First-principles data

BiFe2AlO6 [R3], -0.8% biaxial strain in the (0001) plane by SCAN -> net moment 0.00 μB per atom
NbMoSe3S [P3m1], +3% biaxial strain in the (0001) plane, other dimensions held by GFN1-xTB (tight binding) -> calculated band gap 0.00 eV
GeBi3SbS7 [P3m1] by LDA -> energy of formation -0.40 eV per atom
As<sub>2</sub>KMg<sub>2</sub>Na [No. 99], biaxially strained by +3% in the (100) plane by PBE -> volume 27.0 Å³ per atom
InGaO3 [R3c] by LDA -> shear modulus (Hill average) 82.02 GPa, Young's modulus (Hill average) 215.5 GPa, elastic constant C11 352.4 GPa, elastic constant C12 173.0 GPa, elastic constant C13 118.3 GPa
In<sub>3</sub>O<sub>6</sub>Sc [No. 146] by PBEsol0 -> calculated smallest direct gap 4.438 eV
InGa2As2Sb [P3m1] by PBE -> volume 27.9 Å³ per atom
27R-CSi, biaxially strained by -1% in the (0001) plane by Vashishta (force field) -> volume 10.2 Å³ per atom [observed: unstrained CSi (27-layer polytype, R3m): volume = 10.34 Å³/atom (diffraction)]